monoclinic Au₂RbCs₃Sb₂ in Pm was studied in GGA-PBEsol (remark: doubtful), where its mean electronic relative permittivity equals 7.520 and its long-wavelength refractive index (mean over directions) equals 2.742. rhombohedral InSc₂S in R3m was studied in HSE, where its computed band gap equals 0.00 eV. Within GGA-PBEsol, orthorhombic Zn₂PdBaGe in Imm2 (at 2 GPa) is found to have a volume of 20.1 Å³/atom. Within HSE, triclinic PbIn₂CaI₃Br₃ in P1 is found to have a bulk modulus of 13 GPa. Within LDA, monoclinic MnAuO₂ in C2/m (remark: not the ground state) is found to have a computed band gap of 0.00 eV. trigonal Al₃PSb₂ in P3m1 was studied in LDA, where its formation energy equals -0.27 eV/atom. tetragonal Bi₂OS₂ in P4/nmm (+3% biaxial (001) strain at constant perpendicular cell length) was studied in LAK, where its computed band gap equals 1.44 eV. Experiment gives Bi2OS2 (P4/nmm) an optical gap of 0.99 eV (from a Tauc plot that assumes a direct transition, at an unstated temperature, by diffuse reflectance, on a powder). Within GGA-PBEsol, MgZn6S7 in R3m (remark: without LO-TO splitting) is found to have a highest zone-center phonon frequency of 403 cm-1. Within PBEsol on HSE06 bands + spin-orbit coupling, GaAlB2As4 in Amm2 is found to have a hole mobility at 300 K (mean over directions) of 1099 cm²/(V s). trigonal WZrBaO₆ in P312 was studied in CHGNet 0.3.0+D3(BJ) (machine-learned potential) (remark: without LO-TO splitting), where its highest zone-center phonon frequency equals 733 cm-1. Within mBEEF, tetragonal PbLiNaGeS₄ in I4̄ is found to have a hole mass (harmonic mean over directions) of 1.009 m_e. Within r²SCAN, rhombohedral ZnSiN₂ in R3m ([11̄00], [0001] shear strain component = +2.25%) is found to have a mean distance to the nearest neighbour of 1.774 Å, a shortest distance from Zn to its first shell of neighbours of 1.935 Å and a longest distance from Zn to its first shell of neighbours of 2.110 Å. orthorhombic Ag₂InSb in Pmmm was studied in r²SCAN (remark: doubtful: it relaxed to a cell whose proportions differ from the given one's by over 8%), where its volume equals 23.3 Å³/atom. Within r²SCAN, tetragonal SiSe₂ in I4̄2d is found to have a computed band gap of 2.85 eV. When SiSe2 (phase not stated) is measured, the band gap is 2.4 eV. orthorhombic HfSe₂ in Pca2₁ was studied in GGA-PBEsol (remark: without LO-TO splitting), where its highest zone-center phonon frequency equals 235 cm-1. CsRbLi2Br2Cl2 in Amm2 was studied in GGA-PBEsol, where its computed band gap equals 4.43 eV.